Calculated properties

SnAlInGeO6 in R3 by PBE0@PBE -> calculated bandgap energy 3.1 eV
ordered Hf0.5Ti0.5O2(1 0 0) in I-4m2, 5.9-Å-thick slab by PBE -> calculated bandgap energy 2.5 eV; vs experiment: Hf0.5Ti0.5O2 (orthorhombic, Pbcn): optical gap 3.42 eV (film, annealed, indirect allowed transition, XPS Hf:Ti 0.38:0.62, optical absorption)
ZrCd2(1 1 0) in I4/mmm, 8.8-Å-thick slab by PBEsol -> calculated bandgap energy 0.0 eV
stishovite (SiO2) in P42/mnm, (001) surface, 6.7 Å film by HSE06@PBE -> calculated bandgap energy 4.3 eV; vs experiment: bulk SiO2 (P42/mnm): optical gap 8.75 eV (single crystal, 290 K, optical absorption threshold)
SiGe5P6, sheet by revTPSS -> calculated bandgap energy 1.6 eV
wurtzite AlSb in P63mc, (10-10) surface, 11.3 Å film by SCAN -> calculated bandgap energy 1.2 eV; vs experiment: bulk AlSb (zincblende, F-43m): band gap 1.63 eV
ordered WSe1.5S0.5 in Cm, isolated sheet, thickness 1 layer by PBE+D3(BJ) -> calculated bandgap energy 1.7 eV
WSSe in P-3m1, isolated sheet, 4 monolayers by HSE06@PBE -> calculated bandgap energy 1.3 eV; vs experiment: WSSe (P3m1): optical gap 1.84 eV (film, 1 layer, photoluminescence band centre)
Mg2ZnO3(11-20) in P-3m1, 6.0-Å-thick slab by PBE+D3 -> calculated bandgap energy 1.2 eV
HfZr2TiO8 in C222 by WC -> calculated bandgap energy 2.9 eV
AlCl3 in C2/m, isolated sheet, 2 monolayers by rSCAN -> calculated bandgap energy 6.0 eV
rock-salt AgBr by PBE0@PBE -> calculated bandgap energy 2.7 eV; vs experiment: band gap 2.5 eV (powder, UV-vis diffuse reflectance)
La2SeO6 in C2/c by AM05 -> calculated bandgap energy 3.3 eV
B2CTe in P3m1 by PBE+rVV10L -> calculated bandgap energy 0.0 eV
Sr2ZrSnO6 in Fm-3m by r2SCAN -> calculated bandgap energy 5.0 eV
CsI, (110) film, about 10 Å thick by PBEsol -> calculated bandgap energy 3.3 eV
Hf2ZrTiS8 in P2/m by B3LYP -> calculated bandgap energy 1.5 eV
Pb2Zr2Se5S in Pm by PBE -> calculated bandgap energy 0.0 eV
Ag4GeCS6 in Cm by HSE06 -> calculated bandgap energy 1.4 eV
InI, sheet by HSE06 -> calculated bandgap energy 2.7 eV
LaFeSi in P4/nmm by vdW-DF-C09 -> calculated bandgap energy 0.0 eV
GaAl2N3 in P3m1, (11-20) surface, 6.2 Å film by HSE06@PBE -> calculated bandgap energy 3.4 eV; vs experiment: GaAl2N3 (alloy, P63mc): band gap 4.87 eV (film, optical transmittance and reflectance)
NbAl(11-20) in P-6m2, 7.3-Å-thick slab by PBEsol -> calculated bandgap energy 0.0 eV
MoSTe in P-3m1, isolated sheet, thickness 1 layer by GLLB-SC -> calculated bandgap energy 1.7 eV